First-principles data

Task: estimate the r²SCAN result for TiMoPtCu (Pmmm).
Answer: formation energy -0.32 eV/atom

Task: estimate the r²SCAN result for TaW₂C₂ (Immm).
Answer: density of states within about 0.2 eV of the Fermi level 0.309 states/eV per atom

Task: estimate the HSE result for Ta₂Si₃C₅ (P3m1) (-2.25% [0001] uniaxial strain, lateral dimensions fixed).
Answer: calculated band gap 0.00 eV

Q: What does GGA-PBEsol give for CsHF (C2/m) ([100] axis strained uniaxially by +0.75%)?
A: The volume is 22.9 Å³/atom.

Task: estimate the HSE result for 2-MnP4 (P-1) (+2% biaxial strain in the (010) plane, other dimensions held).
Answer: calculated smallest direct gap 1.809 eV, energy relative to the unstrained cell 13.98 meV/atom and mean in-plane stress, positive in tension 7.406 GPa
As measured, unstrained MnP4 (monoclinic 8-layer (8L), C2/c) has a band gap of 0.28 eV (single crystal, thermal gap, twice the resistivity activation energy, resistivity vs temperature).

Q: What does SevenNet-0+D3(BJ) (machine-learned potential) give for BiSbSTeSe (Cm)?
A: The shear modulus (Hill average) is 12.92 GPa, the Young's modulus (Hill average) is 34.75 GPa, the highest zone-centre vibration of the computed cell is 218.8 cm⁻¹, the energy of mixing from BiSbSTe2 and BiSbSSe2 in the Cm structure is -7.230 meV/atom and the Poisson's ratio (Hill average) is 0.344.

Task: estimate the AM05 result for Sn₇Se₂Te₅ (C2/m) (using the Pb₇Se₂Te₅ cell parameters) (remark: doubtful: the gap is so narrow that the bands may be crossed or inverted).
Answer: calculated smallest direct gap 0.019 eV

Q: What does HSE12s give for IrAl7 (Pmmm)?
A: The calculated band gap is 0.00 eV.

Q: What does vdW-DF3-opt2 give for NbTe2 (R3m)?
A: The volume is 26.6 Å³/atom.
As measured, NbTe2 (C2/m) has a volume of 26.20 Å³/atom (diffraction).

Q: What does HSE give for spinel CdIn₂O₄ (Fd-3m) ([001] axis strained uniaxially by +0.5%)?
A: The volume is 13.9 Å³/atom.
In experiments on unstrained CdIn2O4 (Fd-3m), the volume is 13.75 Å³/atom (diffraction).

Q: What does GGA-PBEsol give for NaAgLiSb (P6₃mc) (remark: without LO-TO splitting)?
A: The highest zone-center phonon is 333 cm-1.

Q: What does MS-B86bl give for Ge6SiC (R3m) (+1% uniaxial strain along [0001])?
A: The density of states within about 0.2 eV of the Fermi level is 0.061 states/eV per atom.